DFT results

D022 VNi3 by TM → mean atomic volume 10.9 Å³/atom [measured: volume = 11.14 Å³/atom (diffraction)]